MnZn3 in P4/mmm (-0.8% biaxial strain in the (001) plane) was studied in DFT (PBEsol), where its cell volume per atom equals 12.9 Å³/atom. Experimentally, unstrained MnZn3 (Pm-3m) has a volume of 14.38 Å³/atom (diffraction).

Within DFT (PBEsol), LiTiO2 in R3m is found to have a cell volume per atom of 9.1 Å³/atom.

Within DFT (PBE), hexagonal VNbC2 in P-6m2 is found to have a cell volume per atom of 10.5 Å³/atom.

Within r2SCAN meta-GGA, tetragonal Sr2SnNbO6 in P4/mmm is found to have a cell volume per atom of 13.4 Å³/atom.

TiO2 in Fd-3m was studied in DFT (PBEsol), where its cell volume per atom equals 12.1 Å³/atom. Measurements on TiO2 (P42/mnm) find a volume of 10.41 Å³/atom (diffraction).

Within PBE+D3(BJ), monoclinic W3ReS2Se6 in Pm is found to have a cell volume per atom of 19.2 Å³/atom.

Within WC, Mg5Cd3Te8 in P222 is found to have a cell volume per atom of 33.6 Å³/atom.

Hf2ZrTiO8 in I-42m (-1.6% uniaxial strain along [100]) was studied in PET-OMAD-S (machine-learned potential), where its cell volume per atom equals 10.7 Å³/atom.